Calculated properties

According to LDA, SnGeSi2O8 (space group P2/m) ((001) in-plane biaxial strain of +1.5%, no out-of-plane cell relaxation) has a computed direct band gap of 1.830 eV.
At the GLLB-SC level, a sheet of BiAsSTe2 (on the lattice of BiSbSTe2) shows a computed direct band gap of 1.650 eV.
At the LDA level, BiSbS3 (space group C2) (remark: doubtful: it relaxed to a cell whose proportions differ from the given one's by over 8%) shows a computed direct band gap of 0.820 eV.
According to PBE0, Ta2O5 (space group Pbam) (-2% (001) biaxial strain) has a computed direct band gap of 5.224 eV. Experiment gives unstrained Ta2O5 (Amm2) a band gap of 4.0 eV (powder, diffuse reflectance).
According to LDA, Zn6S2Se3Te (space group Cm) (-3.6% uniaxial strain along [010]) has a computed direct band gap of 0.694 eV.
At the PBE0 level, Cd2ZnTe3 (space group Imm2) (+0.75% uniaxial strain along [001]) shows a computed direct band gap of 2.338 eV.
At the rev-vdW-DF2 level, Al4Se3S (space group P3m1) shows a computed direct band gap of 1.963 eV.
At the HSE06@PBE level, inverse perovskite LiBaF3 shows a computed direct band gap of 8.789 eV. Experimentally, LiBaF3 (Pm-3m) has an optical gap of 10.08 eV (single crystal, VUV absorption edge).
According to PBEsol, Li2TaSbO6 (space group R3) has a computed direct band gap of 3.517 eV.
At the PBEsol level, cubic CsPbBr3 (ε_[110] = -3%, uniaxial) shows a computed direct band gap of 1.325 eV.
According to HSE03, ScAlP2 (space group P3m1) has a computed direct band gap of 2.482 eV.
According to HSE06@PBE, AlGa3P4 (space group P-43m) (-1.5% (001) biaxial strain) has a computed direct band gap of 2.150 eV.